Computed values

Formula	Symmetry	Functional	Computed band gap Eg [eV]	observed
cubic perovskite SrFeO3	Pm-3m	DFT (r2SCAN)	0.0	SrFeO3 (Pm-3m): band gap 0.0 eV (film, ellipsometry)